Computed values

scheelite-type lead tungstate (I4_1/a) by HSE06 hybrid DFT -> cell volume per atom 15 Å³/atom; vs measured: volume = 14.89 Å³/atom (diffraction)
UAl3 (Pm-3m) by HSE06+D3 -> length of lattice vector a 4.215 Å; vs measured: a = 4.265 Å (powder, 293 K, X-ray diffraction)
orthorhombic perovskite sodium manganese trifluoride by r2SCAN+D4 -> G_iso 28.5 GPa, isotropic modulus of elasticity E 74.9 GPa, isotropic Poisson's ratio 0.316, elastic stiffness c11 128 GPa, elastic stiffness c12 45.4 GPa, elastic stiffness c13 56.7 GPa
Nowotny–Juza lithium zinc nitride by r2SCAN meta-GGA -> enthalpy of formation -0.4 eV/atom; vs measured: formation enthalpy = -137 kJ/mol (powder, high-temperature oxide melt drop solution calorimetry)
antifluorite Li2Se (Fm-3m) by r2SCAN meta-GGA -> cohesive energy 3.32 eV/atom; vs measured: cohesive energy = 3.34 eV per atom (heats of formation)
barium magnesium fluoride (BaMgF4) (Cmc2_1) by vdW-DF2 -> incompressibility 58 GPa; vs measured: bulk modulus = 60.65 GPa (orthorhombic, 293 K, adiabatic, Hill average of single-crystal constants, ultrasonic pulse)
C11b CuHf2 by HSE06, corrected for spin-orbit coupling -> enthalpy of formation -0.1 eV/atom
scheelite-type BaMoO4 (I41/a) by MS2 (remark: without LO-TO splitting) -> ω_max(Γ) 901 1/cm; vs measured: highest zone-centre phonon = 892 cm⁻¹ (spontaneous Raman)
wurtzite silver iodide by revPBE -> G_iso 6.04 GPa, isotropic modulus of elasticity E 16.5 GPa, isotropic Poisson's ratio 0.367, elastic stiffness c11 29.3 GPa, elastic stiffness c12 17.9 GPa, elastic stiffness c13 14.8 GPa; vs measured: shear modulus = 4.4 GPa (β), Young's modulus = 12 GPa (β), Poisson's ratio = 0.4 (β), C11 = 29.3 GPa (β, single crystal, 298 K, constant electric field), C12 = 21.3 GPa (wurtzite, 298 K), C13 = 19.6 GPa (β, single crystal, 298 K, constant electric field)
boron subphosphide (B6P) (R-3m) by r2SCAN meta-GGA -> transverse sound velocity 8.85 km/s, Debye temperature (ΘD) 1402 K; vs measured: Debye temperature = 1160 K (boron carbide type, from elastic constants, sound velocities)
wolframite-type manganese molybdate by PBE0 -> spin magnetic moment of Mn 4.15 μB
lithium trihydrogen selenite (Li(H2SeO3)(HSeO3)) (Pc) by vdW-DF2 -> cell volume per atom 12 Å³/atom; vs measured: volume = 10.77 Å³/atom (diffraction)
perovskite terbium manganite by vdW-DF3-opt2 (remark: in its own antiferromagnetic order; 4f moments left out) -> total magnetic moment per atom 0.0 μ_B/atom
rock-salt lanthanum monosulfide (Fm-3m) by vdW-DF3-opt2 -> incompressibility 87 GPa; vs measured: bulk modulus = 89 GPa (powder, synchrotron X-ray diffraction in a diamond anvil cell)
Cs2Ag2TiS4 (P42/mcm) by DFT (PBE) -> enthalpy of formation -1.0 eV/atom
A15 Nb3Ge (Pm-3n) by rVV10 -> cell volume per atom 18 Å³/atom; vs measured: volume = 17.25 Å³/atom (diffraction)